Simulation summary

Task: estimate the LDA result for tetragonal Cl4Cs2Yb in I4/mmm (at 4.5 GPa) (remark: without LO-TO splitting).
Answer: top optical phonon 352 cm-1

Task: estimate the SevenNet-l3i5 (machine-learned potential) result for Lu2Al2GaN5 in R-3m (remark: without LO-TO splitting).
Answer: top optical phonon 769 cm-1

Q: What does HSE06 give for monoclinic HfK2PbTe4 in P2/m?
A: The volume is 35 Å³/atom.

Q: What does HSE06 give for tetragonal PtZn2 in I4/mmm (on the lattice of PtAu2)?
A: The density of states within about 0.2 eV of the Fermi level is 0.291 states/eV per atom.

Q: What does PBEsol give for orthorhombic BiMoN3 in Pmc2_1 (on the lattice of YMoN3)?
A: The lowest optical phonon at the zone centre (negative if imaginary) is 50.78 cm⁻¹.

Q: What does GFN1-xTB (tight binding) give for gray tin (Sn) (+1% biaxial strain in the (110) plane, other dimensions held) (remark: without LO-TO splitting)?
A: The top optical phonon is 210 cm-1.
In the lab, Sn (alpha-Sn, diamond structure, Fd-3m) shows a highest zone-centre phonon of 197 cm⁻¹ (film, Raman spectroscopy).

Task: estimate the r2SCAN+D3(BJ) result for orthorhombic Lu3MgO in Pmmm.
Answer: density of states within about 0.2 eV of the Fermi level 0.644 states/eV per atom

Task: estimate the PBEsol+D3(BJ) result for RbKH2Cl4 in I422.
Answer: theoretical smallest direct gap 5.372 eV

Q: What does SG4 give for Ga5P4Sb in R3m (at 1.5 GPa)?
A: The volume is 21 Å³/atom.

Q: What does rMS-RPBEl give for BaCdOSe in P63mc (+1.5% biaxial strain in the (0001) plane, other dimensions held)?
A: The theoretical band gap is 1.8 eV.

Q: What does HSE06 give for orthorhombic AgBr3Fr4 in Cmmm?
A: The volume is 55 Å³/atom.

Task: estimate the HSE06 result for cubic ordered Ba0.5Sr0.5NiO3 in Fm-3m (remark: doubtful).
Answer: volume 12 Å³/atom

Task: estimate the r²SCAN result for trigonal As2BaHfO8 in P-3.
Answer: volume 15 Å³/atom

Task: estimate the r²SCAN result for HfZrGe2 in R-3m.
Answer: volume 20 Å³/atom

Task: estimate the r²SCAN result for Hf4AgCu in P4/mmm.
Answer: energy of formation -0.1 eV/atom

Q: What does r²SCAN give for monoclinic AsCl3F2Fr2O in Cm?
A: The density is 4.519 g/cm³, the mean distance to the nearest neighbour is 2.331 Å, the lattice constant a is 9.912 Å, the lattice constant c is 7.282 Å, the β of the conventional cell is 132.7 ° and the mean distance from Cl to its nearest neighbour is 2.351 Å.

Task: estimate the rMS-RPBEl result for BaSr2Y in P4/mmm (remark: doubtful: it includes the strain energy of another functional's geometry).
Answer: energy of formation 0.2 eV/atom

Task: estimate the r²SCAN result for tetragonal CoRuSc4 in I422.
Answer: volume 19 Å³/atom

Task: estimate the PBEsol result for rock-salt CsBr in Fm-3m (remark: without LO-TO splitting).
Answer: top optical phonon 73 cm-1
In experiments on CsBr (Pm-3m), the highest zone-centre phonon is 76.39 cm⁻¹ (measured phonon dispersion).

Task: estimate the LDA result for AlInAsBi in Pmm2.
Answer: shear modulus (Hill average) 23.76 GPa, Young's modulus (Hill average) 61.86 GPa, Poisson's ratio (Hill average) 0.302, longitudinal speed of sound in a polycrystal 3.721 km/s, transverse speed of sound in a polycrystal 1.982 km/s and elastic Debye temperature 214.0 K

Task: estimate the WC result for Ca6SSe5 in C2/m (remark: doubtful: it includes the strain energy of another functional's geometry).
Answer: energy of formation -2.1 eV/atom

Q: What does PBEsol give for TiW2C2 in Immm (on the lattice of TiNb2C2)?
A: The density of states within about 0.2 eV of the Fermi level is 0.468 states/eV per atom.

Task: estimate the r²SCAN result for LaMnFeGe2 in I-4m2 (on the lattice of LaMnFeSi2) (remark: doubtful: a control may not isolate what it is meant to, or may not be quite as described).
Answer: density of states within about 0.2 eV of the Fermi level 0.588 states/eV per atom, spin polarisation near the Fermi level -32.36 % and largest spin moment on one atom 3.476 μB

Q: What does rVV10 give for HfMo4Se10 in P-3m1 (on the lattice of HfSn4Se10) (remark: doubtful: two programs disagree under rVV10)?
A: The density of states within about 0.4 eV of the Fermi level is 0.629 states/eV per atom, the spin polarisation near the Fermi level is 73.92 % and the largest spin moment on one atom is 1.880 μB.

Task: estimate the LDA result for tetragonal Se4SnZn2 in I-42m.
Answer: shear modulus (Hill average) 23.88 GPa, Young's modulus (Hill average) 60.08 GPa, elastic constant C11 59.13 GPa, elastic constant C12 28.38 GPa, elastic constant C13 33.25 GPa and elastic constant C33 65.47 GPa

Task: estimate the PBEsol+DMFT result for Nb4N5 in I4/m (-0.75% uniaxial strain along [100]).
Answer: largest lasting moment of a d shell in the paramagnet 0.038 μB, largest instantaneous moment of a d shell 1.552 μB and mass enhancement of the quasiparticles 1.068

Task: estimate the r2SCAN+D3(BJ) result for orthorhombic S8TaV2W in Pmm2 (+0.8% biaxial strain in the (010) plane).
Answer: lattice constant a 3.241 Å, lattice constant b 12.11 Å, lattice constant c 5.620 Å, density 5.442 g/cm³, mean distance to the nearest neighbour 2.391 Å and shortest distance from V to its first shell of neighbours 2.365 Å

Q: What does PBEsol+DMFT give for B2 AlRu in Pm-3m?
A: The largest lasting moment of a d shell in the paramagnet is 0.147 μB, the largest instantaneous moment of a d shell is 1.407 μB and the mass enhancement of the quasiparticles is 1.204.

Q: What does r²SCAN give for trigonal ordered Mg0.375Zn0.625O in P3m1 (remark: without LO-TO splitting)?
A: The top optical phonon is 644 cm-1.

Task: estimate the MS2 result for PdAuO2 in P63/mmc.
Answer: density of states within about 0.2 eV of the Fermi level 0.632 states/eV per atom

Q: What does PET-MAD-S 1.6 (machine-learned potential) give for trigonal ordered Ba0.5Sr0.5AgP in P-3m1 (-3.6% biaxial strain in the (0001) plane) (remark: without LO-TO splitting)?
A: The top optical phonon is 269 cm-1.

Task: estimate the HSE06 result for hexagonal ordered Cs0.5Na0.5YSe2 in P-6m2.
Answer: theoretical smallest direct gap 3.441 eV and hole mass (harmonic mean over directions) 0.557 m_e